r²SCAN run on tetragonal FePt2Ni (P4/mmm), +1% (001) biaxial strain finished: lattice parameter a = 3.893 Å, unit cell dimension c = 3.599 Å, theoretical density = 15.37 g/cm^3, average nearest-neighbour interatomic distance = 2.651 Å, minimum first-shell distance around Fe = 2.651 Å, longest center-to-vertex distance in the Fe coordination polyhedron = 2.753 Å; vs observed: unstrained FePt2Ni (ferronickelplatinum, P4/mmm): a = 3.871, c = 3.635 Å, density = 15.39 g/cm³
HSE06+D3 run on cyclohexasulfur (S), under an applied pressure of 1 GPa finished: lattice parameter a = 10.65 Å, unit cell dimension c = 4.250 Å, theoretical density = 2.294 g/cm^3, average nearest-neighbour interatomic distance = 2.042 Å, minimum first-shell distance around S = 2.042 Å, longest center-to-vertex distance in the S coordination polyhedron = 2.042 Å; vs observed: S (epsilon rhombohedral (S6 rings), R-3) at ambient pressure: density = 2.14 g/cm³; S (rhombohedral S6, R-3) at ambient pressure: a = 10.818, c = 4.28 Å (hexagonal axes)
GGA-PBEsol run on rhombohedral KErTe2 (R-3m) (remark: doubtful) finished: lattice parameter a = 4.395 Å, unit cell dimension c = 24.51 Å; vs observed: a = 4.41, c = 24.27 Å (diffraction)
r²SCAN run on monoclinic Ga2Se3 finished: lattice parameter a = 6.722 Å, length of lattice vector b = 11.81 Å, unit cell dimension c = 6.693 Å, theoretical density = 4.964 g/cm^3, average nearest-neighbour interatomic distance = 2.385 Å, ∠(a, c) of the conventional cell = 108.6 °; vs observed: a = 6.661, b = 11.652, c = 6.649 Å (X-ray powder diffraction, on the paper's own axes)
r²SCAN run on trigonal TiAuB (P-3m1) finished: lattice parameter a = 3.035 Å, unit cell dimension c = 9.804 Å, theoretical density = 10.85 g/cm^3, average nearest-neighbour interatomic distance = 2.285 Å
r²SCAN run on cubic Ba2MgSbO6 (Fm-3m) finished: lattice parameter a = 8.194 Å, theoretical density = 6.239 g/cm^3, average nearest-neighbour interatomic distance = 2.183 Å
r²SCAN run on Hf2InN (P63/mmc) finished: lattice parameter a = 3.235 Å, unit cell dimension c = 14.77 Å, theoretical density = 12.05 g/cm^3, average nearest-neighbour interatomic distance = 2.454 Å, minimum first-shell distance around Hf = 2.247 Å, longest center-to-vertex distance in the Hf coordination polyhedron = 2.247 Å; vs observed: c = 14.74 Å (Cr2AlC type)
GGA-PBEsol run on monoclinic CdZn2SSe2 (Cm) finished: lattice parameter a = 13.35 Å, length of lattice vector b = 3.993 Å, unit cell dimension c = 5.707 Å, theoretical density = 5.222 g/cm^3, average nearest-neighbour interatomic distance = 2.399 Å, average nearest-neighbor distance around S (CN = 4) = 2.389 Å
r²SCAN run on orthorhombic InAl4N5 (Imm2) finished: lattice parameter a = 3.162 Å, length of lattice vector b = 15.95 Å, unit cell dimension c = 4.480 Å, theoretical density = 4.305 g/cm^3, average nearest-neighbour interatomic distance = 1.909 Å, minimum first-shell distance around Al = 1.879 Å
HSE run on tetragonal La2Zn2AsSbO2 (P4mm) finished: lattice parameter a = 4.161 Å, unit cell dimension c = 9.382 Å, theoretical density = 6.515 g/cm^3, average nearest-neighbour interatomic distance = 2.503 Å, minimum first-shell distance around Sb = 2.710 Å, longest center-to-vertex distance in the Sb coordination polyhedron = 2.710 Å
r²SCAN run on cubic BaFeO3 (Pm-3m), +1.2% biaxial strain in the (111) plane finished: lattice parameter a = 3.964 Å, theoretical density = 6.433 g/cm^3, average nearest-neighbour interatomic distance = 2.143 Å, minimum first-shell distance around Fe = 1.982 Å, longest center-to-vertex distance in the Fe coordination polyhedron = 1.982 Å, perpendicular strain ε_⊥ along the (111) normal = -0.559 %; vs observed: unstrained BaFeO3 (cubic perovskite, Pm-3m): a = 3.97 Å (powder); unstrained BaFeO3 (perovskite type): density = 6.303 g/cm³ (X-ray cell volume)
r²SCAN run on CsNaSeF6 (P312), -2% biaxial strain in the (0001) plane finished: lattice parameter a = 5.649 Å, unit cell dimension c = 6.460 Å, theoretical density = 3.245 g/cm^3, average nearest-neighbour interatomic distance = 2.099 Å, minimum first-shell distance around Cs = 2.995 Å, longest center-to-vertex distance in the Cs coordination polyhedron = 2.995 Å
HSE run on rhombohedral Sc2YAl2N5 (R3m), -1.5% (0001) biaxial strain finished: lattice parameter a = 3.071 Å, unit cell dimension c = 38.30 Å, theoretical density = 4.824 g/cm^3, average nearest-neighbour interatomic distance = 2.163 Å, minimum first-shell distance around Al = 2.092 Å, longest center-to-vertex distance in the Al coordination polyhedron = 2.118 Å
r²SCAN run on KNaSe6At2 (R3) finished: lattice parameter a = 7.069 Å, unit cell dimension c = 27.61 Å, theoretical density = 3.986 g/cm^3, average nearest-neighbour interatomic distance = 2.729 Å
r²SCAN run on tetragonal Ca2GeSiN4 (I-4) finished: lattice parameter a = 5.328 Å, unit cell dimension c = 7.066 Å, theoretical density = 3.922 g/cm^3, average nearest-neighbour interatomic distance = 1.935 Å
r²SCAN run on rhombohedral GaAlO3 (R32) finished: lattice parameter a = 4.876 Å, unit cell dimension c = 13.21 Å, theoretical density = 5.300 g/cm^3, average nearest-neighbour interatomic distance = 1.891 Å
HSE run on BaSr2NiO4 (C2/c), at 2.5 GPa finished: lattice parameter a = 11.41 Å, length of lattice vector b = 7.587 Å, unit cell dimension c = 6.690 Å, theoretical density = 5.634 g/cm^3, average nearest-neighbour interatomic distance = 2.198 Å, minimum first-shell distance around Sr = 2.562 Å
r²SCAN run on monoclinic HgV2O6 (C2/m) (remark: doubtful) finished: lattice parameter a = 9.850 Å, ∠(a, c) of the conventional cell = 101.5 °
r²SCAN run on tetragonal Al4P2AsSb (I-4) finished: lattice parameter a = 5.702 Å, unit cell dimension c = 11.35 Å, theoretical density = 3.298 g/cm^3, average nearest-neighbour interatomic distance = 2.423 Å
r²SCAN run on tetragonal Ga2AlP3 (I-4m2), +3% (001) biaxial strain finished: lattice parameter a = 3.977 Å, unit cell dimension c = 15.90 Å, theoretical density = 3.425 g/cm^3, average nearest-neighbour interatomic distance = 2.388 Å, minimum first-shell distance around Al = 2.386 Å, longest center-to-vertex distance in the Al coordination polyhedron = 2.386 Å
r²SCAN run on orthorhombic Ta3W6NbMo2 (Immm) finished: lattice parameter a = 4.511 Å, length of lattice vector b = 9.081 Å, unit cell dimension c = 9.613 Å, theoretical density = 16.28 g/cm^3, average nearest-neighbour interatomic distance = 2.753 Å
GGA-PBEsol run on tetragonal LaMo5 (P4/mmm) finished: lattice parameter a = 3.156 Å, unit cell dimension c = 10.61 Å, theoretical density = 9.728 g/cm^3, average nearest-neighbour interatomic distance = 2.754 Å
HSE run on chalcopyrite CuGaTe2 finished: lattice parameter a = 6.063 Å, unit cell dimension c = 12.03 Å, theoretical density = 5.834 g/cm^3, average nearest-neighbour interatomic distance = 2.607 Å, minimum first-shell distance around Te = 2.595 Å, longest center-to-vertex distance in the Te coordination polyhedron = 2.642 Å; vs observed: a = 6.013, c = 11.93 Å (chalcopyrite, 298 K), density = 5.87 g/cm³ (chalcopyrite)
r²SCAN run on monoclinic GaIn2BP4 (Pm) finished: lattice parameter a = 5.484 Å, length of lattice vector b = 3.805 Å, unit cell dimension c = 7.761 Å, theoretical density = 4.451 g/cm^3, average nearest-neighbour interatomic distance = 2.226 Å, ∠(a, c) of the conventional cell = 90.03 °